Simulation summary

CuAlTe2 (space group P3m1), under 4 GPa
functional: r²SCAN+D3(BJ)
volume: 25 Å³/atom

Pu2C3-type Lu2C3
functional: PET-OMat-S (machine-learned potential)
volume: 13 Å³/atom

InBN2 (space group P3m1)
functional: PBE
volume: 11 Å³/atom

orthorhombic PtSi
functional: PBEsol
volume: 15 Å³/atom
measured: volume 14.95 Å³/atom (diffraction)

ZrWS4 (space group P-6m2)
functional: PBE+D3(BJ)
volume: 19 Å³/atom

delta′-Ti2N (space group I4_1/amd)
functional: SevenNet-l3i5 (machine-learned potential)
volume: 13 Å³/atom
measured: volume 12.58 Å³/atom (diffraction)

RbCdBr3 (space group P6_3mc)
functional: PBEsol
volume: 33 Å³/atom

Ba2ZrPbO6 (space group P4/mmm), uniaxial strain ∥ [001]: -3%
functional: PET-OMAD-S+D3(BJ) (machine-learned potential)
volume: 15 Å³/atom